TlRa2PaO6 [R-3] was studied in r2SCAN, where its mean atomic volume equals 17.2 Å³ per atom.
Within PBE, Na₂O₆S₂ [P2₁/c] is found to have a mean atomic volume of 13.8 Å³ per atom.
Within r2SCAN, Mn₅NNa₅P₄ [C2/m] is found to have a mean atomic volume of 18.0 Å³ per atom.
Within r2SCAN, AlLiLuPt [F4̄3m] is found to have a mean atomic volume of 17.0 Å³ per atom.
NiP₂Rb₂ [Cmcm] was studied in r2SCAN+rVV10, where its mean atomic volume equals 26.8 Å³ per atom.
Within r2SCAN, O₄VYb [F4̄3m] is found to have a mean atomic volume of 27.9 Å³ per atom. Measurements on O4VYb (I41/amd) find a volume of 12.87 Å³/atom (diffraction).
Within r2SCAN, As₂LiNi₂ [I4/mmm] is found to have a mean atomic volume of 15.2 Å³ per atom.
NaAcRe2O6 [Cmcm] was studied in r2SCAN, where its mean atomic volume equals 12.5 Å³ per atom.
antifluorite Be₂Si was studied in LAK, where its mean atomic volume equals 12.3 Å³ per atom.
Within r2SCAN, PtNbSe2 [P63/mmc] is found to have a mean atomic volume of 19.9 Å³ per atom.
CTi₂Tl₂ [P6₃/mmc] was studied in r2SCAN, where its mean atomic volume equals 17.6 Å³ per atom.
O₆OsScSr₂ [P2₁/m] was studied in r2SCAN, where its mean atomic volume equals 12.8 Å³ per atom.
Within PBE, F₃Mo [R3̄c] is found to have a mean atomic volume of 16.0 Å³ per atom. In the lab, it shows a volume of 14.10 Å³/atom (diffraction).
Within r2SCAN+U, BaFe₂O₄ [P6₃22] is found to have a mean atomic volume of 16.3 Å³ per atom. As measured, BaFe2O4 (Cmc21) has a volume of 15.47 Å³/atom (diffraction).
Within r2SCAN, Eu(SCN)2 [C2/c] is found to have a mean atomic volume of 18.5 Å³ per atom. In the lab, it shows a volume of 18.84 Å³/atom (diffraction).
Within r2SCAN+rVV10, Cl₈Sr₂Zr [P2₁/c] is found to have a mean atomic volume of 27.1 Å³ per atom.